Within PBE, Li<sub>2</sub>TaVO<sub>6</sub> [R3] is found to have a density of 5.506 g/cm³, a mean distance to the nearest neighbour of 1.865 Å, a lattice constant a of 5.104 Å, a lattice constant c of 13.70 Å and a mean distance from the V site to its 6 nearest neighbours of 1.928 Å.
ZrO<sub>2</sub> [P4<sub>2</sub>/nmc] was studied in rigid-ion Morse (force field) (remark: doubtful), where its volume equals 11 Å³/atom. When it is measured, the volume is 11.13 Å³/atom (diffraction).
Within GFN1-xTB (tight binding), HfTi<sub>3</sub>C<sub>3</sub>N [R3m] (-0.5% biaxial strain parallel to (0001)) is found to have an energy relative to the unstrained cell of 0.535 meV/atom and a mean in-plane stress, positive in tension of -2.311 GPa.
Within PBE+D3(BJ), rutile SnO<sub>2</sub> [P4<sub>2</sub>/mnm] (+1% biaxial strain parallel to (001)) is found to have a calculated smallest direct gap of 0.355 eV. Measurements on unstrained SnO2 (P42/mnm) find a band gap of 3.6 eV (bulk).
Within PBE, ordered EuS<sub>0.5</sub>Te<sub>0.5</sub> [P4/mmm] is found to have a mean Fermi velocity of 1.306 10⁵ m/s, a shear modulus (Hill average) of 28.75 GPa, a Young's modulus (Hill average) of 69.61 GPa, an elastic constant C11 of 76.75 GPa, an elastic constant C12 of 35.54 GPa and an elastic constant C13 of 7.83 GPa.
Within GW (G₀W₀@PBE), ordered MgS<sub>0.5</sub>Se<sub>0.5</sub> [P3m1] is found to have a calculated smallest direct gap of 4.432 eV.
IrMn [P4/mmm] (-1.5% axial strain in the [110] direction) was studied in PBE (remark: doubtful), where its magnetic moment equals 0.5 μB/atom.
MnVNP [Cc] (-1.6% biaxial strain parallel to (001)) was studied in PBEsol, where its volume equals 11 Å³/atom.
Ba2ZrPbO6 [Fm-3m] (-1.5% biaxial strain in the (111) plane) was studied in r²SCAN (remark: doubtful), where its hole mass (harmonic mean over directions) equals 1.296 m_e.
PbSiSb<sub>2</sub> [R3m] was studied in vdW-DF-C09, where its volume equals 35 Å³/atom.
YAlPb [Cmcm] was studied in PBEsol, where its density equals 7.433 g/cm³, its mean distance to the nearest neighbour equals 3.014 Å, its lattice constant a equals 4.217 Å, its lattice constant b equals 11.24 Å, its lattice constant c equals 6.093 Å and its mean distance from the Pb site to its 9 nearest neighbours equals 3.074 Å.
Within MACE-MPA-0 (machine-learned potential), Ca<sub>2</sub>LaTaN<sub>4</sub> [I-4m2] is found to have a formation energy of -1.2 eV/atom.
CdCl<sub>2</sub> [R-3m] was studied in PET-MAD-S 1.6+D3(BJ) (machine-learned potential), where its volume equals 25 Å³/atom. Experimentally, CdCl2 (R-3m) has a volume of 24.94 Å³/atom (diffraction).
Li2TaNbO6 [R-3] (-1.2% biaxial strain in the (0001) plane) was studied in PBEsol, where its lattice constant a equals 5.100 Å, its lattice constant c equals 13.85 Å, its density equals 6.130 g/cm³, its mean distance to the nearest neighbour equals 1.961 Å, its shortest distance from Nb to its first shell of neighbours equals 1.976 Å and its longest distance from Nb to its first shell of neighbours equals 1.976 Å.
Within PBEsol, zincblende BP (-1.5% biaxial strain parallel to (111)) is found to have a static dielectric constant of 9. In the lab, unstrained BP (zincblende, F-43m) shows a static permittivity of 11 (300 K).
Within PET-OMAD-S (machine-learned potential), ordered W<sub>0.75</sub>Mo<sub>0.25</sub>O<sub>3</sub> [Pmm2] (remark: without LO-TO splitting) is found to have a highest zone-center phonon of 1012 cm-1.